ZnCdSeTe (R3m), neutral Te-on-Se antisite defect, 28 atoms/cell by PBEsol => computed widest band gap in the vicinity of the Fermi level 0.596 eV, computed ε(lowest unoccupied) − ε(highest occupied) 0.596 eV
ilmenite-type SnMgO3, (0001) surface, 13.9 Å thick layer by PBE (remark: doubtful: it includes the strain energy of another functional's geometry) => γ_surf 1.0 J/m²
CdI2-type VTe2 by PBE+D3(BJ) => DOS within ~0.2 eV of E_F 0.666 states/eV per atom, ⟨v_F⟩ 3.245 10⁵ m/s, spin polarisation of the electronic states near the Fermi level 3.96 %, maximum local spin moment 0.742 μB
Al2GaInN4 (R3m), substitutional Zn impurity at the In site, substituted fraction x = 1/4 by PBE => lattice parameter a 3.215 angstrom, lattice constant c 32.04 angstrom, average distance from the dopant site to its 4 nearest neighbors 2.019 angstrom, ΔV/V (per-atom volumes) -2.119 %
anatase HfO2 (I41/amd), neutral O vacancy, 30-atom cell by PBE => mean radial displacement of the defect's first coordination shell (positive outward) -0.010 angstrom, maximum atomic displacement in the host lattice 0.040 angstrom
tetragonal scheelite BiVO4 (I41/a) by PET-OMat-S (machine-learned potential) => cell volume per atom 13 Å³/atom [experiment: BiVO4 (Pbcn): volume 13.51 Å³/atom (diffraction)]
NbTaTiC3 (Imm2), (010) surface, 4.4 Å thick layer by rev-vdW-DF2 => work function Φ 3.8 eV
Cu2CeGe2 (I4/mmm), (100) surface, 4.2 Å thick layer by PBE => average distance from each atom to its closest neighbor 2.556 angstrom, minimum atomic pair distance r_min 2.436 angstrom
Al3InGa2P2Sb4 (C2) by LDA => directionally averaged hole effective mass (harmonic mean) 0.123 mₑ, alloy formation enthalpy from the I-4m2 parent compounds In2GaPSb2 and Al2GaPSb2 0.195 meV atom⁻¹
ordered Ga0.5Al0.5N (P3m1) by LDA => computed widest band gap in the vicinity of the Fermi level 3.020 eV, computed ε(lowest unoccupied) − ε(highest occupied) 3.020 eV
RuS2 (Pnnm), (100) surface, 11.3 Å thick layer by PBEsol => work function Φ 5.0 eV
C14 Os2Zr by PBE => lattice parameter a 5.224 angstrom, lattice constant c 8.601 angstrom [experiment: a = 5.189, c = 8.526 Å (MgZn2 type (C14))]